NaSbS2 (space group Fd-3m) by HSE06 => calculated lowest direct bandgap 2.04 eV; vs lab value: NaSbS2 (alloy, Fm-3m): smallest direct gap 2.0 eV (film, optical absorption)
tetragonal La2ReO5 (space group I4/m) by PBE => average volume per atom 15 Å³ per atom
CaTl2As2 (space group R-3m) by r²SCAN+rVV10 => magnetization M 0.0 μB/atom
Cs2MgSi4 (space group F-43m) by HSE06 => calculated lowest direct bandgap 2.29 eV
orthorhombic LiBO2 (space group Aem2) by r²SCAN => ρ_calc 2.18 g cm⁻³, decomposition energy (negative if stable) 71 meV/atom, cohesion energy 5.85 eV per atom; vs lab value: LiBO2 (P21/c): density 2.18 g/cm³
monoclinic Sc2CuSi2 (space group C2/m) by r²SCAN => K_0 115 GPa
rhombohedral BiAu3S3 (space group R3c) by r²SCAN => K_0 36 GPa
Ti4FeB7 (space group Pmm2) by r²SCAN => ρ_calc 4.85 g cm⁻³, decomposition energy (negative if stable) 144 meV/atom, cohesion energy 6.42 eV per atom, DOS at the Fermi level 0.20 per eV per atom